Formula & Symmetry & Method & Formation energy [eV/atom] & experiment \\
\hline
CsCl-type PdAl & - & r²SCAN+D4 & -0.90 & PdAl (phase not stated): formation enthalpy -180 kJ/mol, or -0.95 eV/atom \\
eskolaite (Cr2O3) & - & PET-OMATPES (a learned potential that was trained on r²SCAN), at its own relaxed structure and not DFT's & -2.48 & formation enthalpy -1139.7 kJ/mol (298 K) \\
YAlO3 perovskite & - & HSE & -3.47 & formation enthalpy -1813.4 kJ/mol (perovskite, 298 K) \\
GaMo4S8 & F-43m & rVV10 & -0.82 & - \\
NaInTe2 & I4/mcm & B3LYP & -0.73 & - \\
HfAu & P4/nmm & rev-vdW-DF2 & -0.57 & - \\
CsCl-type TmCd & Pm-3m & BLYP & -0.29 & - \\
C15 HfMo2 & - & r²SCAN+rVV10 & -0.16 & formation enthalpy -19.2 kJ/mol (powder, high-temperature direct synthesis calorimetry) \\